First-principles data

With DFT-HSE06, we obtain for WO3 (Fd-3m) a computed band gap of 3.90 eV. Experimentally, WO3 (phase not stated) has a band gap of 2.6 eV (direct).

With DFT-r2SCAN, we obtain for 1T-iridium ditelluride a net magnetic moment of 0.00 μB per atom.

With r2SCAN+rVV10, we obtain for monoclinic CrBrCl (Cm, monoclinic) a computed band gap of 1.10 eV.

Calculations on Si: silicon with 1 B and 2 P added, and 2 Si removed, in charge state +1, structure 4b28d8 with our DFT code (PBEsol) yield an energy from the start of -0.28 eV.

Calculations on ilmenite-type cadmium titanium oxide with DFT-r2SCAN yield a formation energy of -2.55 eV per atom. Measurements on it find a formation enthalpy of -1231 kJ/mol (298 K, Barin's thermochemical tables).

With DFT-PBE, we obtain for the (100) surface of L10 TaIr a surface energy of 2.86 J/m².

Calculations on cristobalite-like GeSe2 (I-42d) with r2SCAN+rVV10 yield a net magnetic moment of 0.00 μB per atom.

Calculations on a 2:1 mixed CN/SiH3 monolayer on the carbon face of cubic (3C) SiC(111) at a strain of +2.5% with DFT-PBEsol yield a grafting energy of 0.890 eV per site.

With DFT-r2SCAN, we obtain for Ru: the Ru(0001) surface with 1 F and 2 Ru added, structure 1f4048 an energy from the start of -0.63 eV.

Calculations on orthorhombic CaYPtGe (Amm2, orthorhombic) with DFT-r2SCAN yield a net magnetic moment of 0.00 μB per atom.

With VASP (PBEsol with hybrid band edges), we obtain for GaAs, doped with 10^17.7 cm⁻³ Be, grown at 1000 °C with anion share 0 a log10 of the holes per cm³ of 17.67, a log10 of the compensating charge per cm³ of 14.33, a log10 of the solubility per cm³ of 19.70 and a supersaturation of -0.952 eV.

With DFT-r2SCAN, we obtain for trigonal NiSi3As (P-3m1, trigonal) a volume of 17.5 Å³ per atom.